{"formula": "ordered InP₀.₅As₀.₅", "sg": "Pca2₁", "xc": "r²SCAN+rVV10", "volume [Å³/atom]": 24.4}
{"formula": "CeH₂P₂O₆", "sg": "P-3m1", "xc": "r²SCAN+D3(BJ)", "volume [Å³/atom]": 13.7, "experiment": "volume 14.28 Å³/atom (293 K, diffraction)"}
{"formula": "Ga₂Pd₂Ba₃", "sg": "Immm", "xc": "PET-MAD-S 1.6 (machine-learned potential)", "volume [Å³/atom]": 29.9}
{"formula": "Cu₃TiTa₃", "sg": "P-6m2", "xc": "r²SCAN+SOC", "volume [Å³/atom]": 15.0}
{"formula": "NiAg2Cu3Ir", "sg": "Cm", "xc": "DFT-PBEsol", "volume [Å³/atom]": 13.2}
{"formula": "WGe₂", "sg": "P6₂22", "xc": "PET-OMAD-S (machine-learned potential)", "volume [Å³/atom]": 14.9}
{"formula": "ordered SnSi₀.₅Ge₀.₅Te₃", "sg": "P31m", "xc": "r²SCAN+rVV10", "volume [Å³/atom]": 31.7}
{"formula": "In₂Ag₄SbAsSe₈", "sg": "Cm", "xc": "DFT-HSE06", "volume [Å³/atom]": 28.3}
{"formula": "WMoCu₂O₇", "sg": "P-1", "xc": "DFT-PBEsol", "volume [Å³/atom]": 12.0}
{"formula": "GaTi₃", "sg": "Pmmn", "xc": "r²SCAN+rVV10", "volume [Å³/atom]": 16.1, "experiment": "GaTi3 (P63/mmc): volume 16.54 Å³/atom (diffraction)"}
{"formula": "AgNa₅As₂S₈", "sg": "Pm", "xc": "DFT-PBEsol", "volume [Å³/atom]": 25.4}
{"formula": "Fe5B2Ge", "sg": "I4/mcm", "xc": "DFT-r2SCAN", "volume [Å³/atom]": 10.3}
{"formula": "CoRh₃Ru₃", "sg": "R3m", "xc": "DFT-r2SCAN", "volume [Å³/atom]": 13.3}
{"formula": "Cu3Au-type InMg₃", "xc": "r²SCAN-L", "volume [Å³/atom]": 21.9}
{"formula": "FrLi3S2", "sg": "P-3m1", "xc": "PET-MAD-S 1.6 (machine-learned potential)", "remark": "doubtful: it relaxed to a cell whose proportions differ from the given one's by over 8%", "volume [Å³/atom]": 33.4}
{"formula": "Cr₂SbTe₆", "sg": "P-31m", "xc": "DFT-r2SCAN", "remark": "not the ground state", "volume [Å³/atom]": 28.7}
{"formula": "ScBN₂", "sg": "C2/m", "xc": "DFT-r2SCAN", "volume [Å³/atom]": 9.3}
{"formula": "Pd₆ScGe₂", "sg": "P-62m", "xc": "SCAN+rVV10", "volume [Å³/atom]": 15.1}
{"formula": "Al₂GaCu₈", "sg": "P-1", "xc": "DFT-r2SCAN", "volume [Å³/atom]": 12.2}
{"formula": "TiBaO₃", "sg": "P2₁/m", "xc": "DFT-HSE06", "volume [Å³/atom]": 19.3, "experiment": "TiBaO3 (R3m): volume 12.83 Å³/atom (diffraction)"}
{"formula": "CaRu₂BSnSi", "sg": "P4mm", "xc": "DFT (LDA)", "volume [Å³/atom]": 15.9}
{"formula": "ordered Ba₁.₅Sr₀.₅InGaO₅", "sg": "P1", "xc": "DFT-PBEsol", "volume [Å³/atom]": 15.3}
{"formula": "ZrSr₂S₂Te₂", "sg": "I4/mmm", "xc": "N12", "volume [Å³/atom]": 28.6}
{"formula": "Ga₂InP₃", "sg": "C2/m", "xc": "DFT-r2SCAN", "volume [Å³/atom]": 22.1}